DFT (LDA) run on ZnSiN2 in P-6m2, on the lattice of ZnGeN2 finished: density of states within about 0.2 eV of the Fermi level = 0.424 states/eV per atom
LDA (VWN) run on ZrTi3Si3Ge in Pm, +1.2% biaxial strain in the (001) plane finished: density of states within about 0.2 eV of the Fermi level = 0.314 states/eV per atom
optB86b-vdW run on Pb2BiNbO6 in P4/mmm finished: density of states within about 0.2 eV of the Fermi level = 0.193 states/eV per atom
DFT (PBEsol) run on TaNb3Bi4 in Pmm2, +2% uniaxial strain along [001] (remark: doubtful) finished: density of states within about 0.2 eV of the Fermi level = 0.318 states/eV per atom
DFT (r2SCAN) run on body-centered tetragonal indium metal finished: density of states within about 0.2 eV of the Fermi level = 0.415 states/eV per atom, mean Fermi velocity = 15.95 10⁵ m/s
RPBE run on InGaBAs₃ in P3m1, no. 156, lattice parameters set to InGaBP₃ values finished: density of states within about 0.2 eV of the Fermi level = 0.044 states/eV per atom
DFT (PBE) run on NiFe in P6̄m2, no. 187, uniaxial [11̄00] strain of -2.4%, laterally clamped finished: density of states within about 0.2 eV of the Fermi level = 0.894 states/eV per atom, mean Fermi velocity = 3.281 10⁵ m/s, spin polarisation near the Fermi level = -51.28 %, largest spin moment on one atom = 2.445 μB, energy relative to the unstrained cell = 6.207 meV/atom, uniaxial stress, positive in tension = -6.821 GPa [lab value: unstrained NiFe (alloy, Fm-3m): ordered moment = 2.6 μB (for Fe, neutron diffuse scattering)]
DFT (PBEsol) run on Hf₃V₂N₅ in R3̄m, no. 166, (0001) biaxial strain, ε = +1% finished: density of states within about 0.2 eV of the Fermi level = 0.500 states/eV per atom, energy relative to the unstrained cell = 3.123 meV/atom, mean in-plane stress, positive in tension = 4.655 GPa
DFT (PBEsol) run on Li₄AgInSi₂ in R3̄m, no. 166, lattice parameters set to Li₄AgInGe₂ values finished: density of states within about 0.2 eV of the Fermi level = 0.332 states/eV per atom
r2SCAN+rVV10 run on NbWS₄ in Cm, no. 8, (100) biaxial strain, ε = +2.4% finished: density of states within about 0.2 eV of the Fermi level = 0.390 states/eV per atom
DFT (PBEsol) run on ordered InAs₀.₅Sb₀.₅ in R3̄m, no. 166 finished: density of states within about 0.2 eV of the Fermi level = 0.544 states/eV per atom, mean Fermi velocity = 7.947 10⁵ m/s
DFT (r2SCAN) run on RhCo in Pm3̄m, no. 221 finished: density of states within about 0.2 eV of the Fermi level = 0.650 states/eV per atom, mean Fermi velocity = 5.406 10⁵ m/s, spin polarisation near the Fermi level = -75.36 %, largest spin moment on one atom = 2.246 μB